[HSE06] defect stannite HgIn2Te4: calculated least direct gap = 1.21 eV; vs measured: band gap = 0.9 eV (defect stannite, single crystal, 300 K, direct, E perpendicular to c, electroreflectance)
[r2SCAN0] scheelite-type lithium gadolinium fluoride: calculated least direct gap = 11.37 eV
[HSE06+D3] chalcopyrite lithium gallium telluride: calculated least direct gap = 2.83 eV; vs measured: band gap = 2.41 eV
[HISS] Ce3Ga3Ge2O10S3 (space group #190), on the r2SCAN structure: calculated least direct gap = 4.52 eV
[PBE0] Pb3Bi(PO4)3 (space group Cc), on the r2SCAN structure: calculated least direct gap = 5.84 eV
[DD-RSH-CAM] NdN (space group Fm-3m), on the r2SCAN structure (remark: 4f levels left out): calculated least direct gap = 0.44 eV
[optB86b-vdW] 1T-ZrSe2 (space group P-3m1): calculated least direct gap = 1.04 eV; vs measured: smallest direct gap = 1.61 eV
[G0W0 from r2SCAN] ZB indium phosphide, on the r2SCAN+rVV10 structure: calculated least direct gap = 1.50 eV; vs measured: band gap = 1.35 eV (sphalerite, at Γ)
[LC-ωPBE] B-type samarium oxide, on the r2SCAN structure (remark: 4f levels left out): calculated least direct gap = 10.87 eV; vs measured: Sm2O3 (B-form, C2/m): optical gap = 5.04 eV (film, 298 K, UV absorption edge)
[HSE06] K2Ce(PO4)2 (space group #141): calculated least direct gap = 3.27 eV; vs measured: K2Ce(PO4)2 (P21/c): band gap = 2.46 eV (optical absorption)
[r2SCAN0] β-cadmium tellurite (space group #62): calculated least direct gap = 5.00 eV
[BEEF-vdW] CdSiO3 (space group P21/c): calculated least direct gap = 2.73 eV; vs measured: band gap = 5.1 eV (powder, 10 K, synchrotron UV-VUV luminescence excitation edge)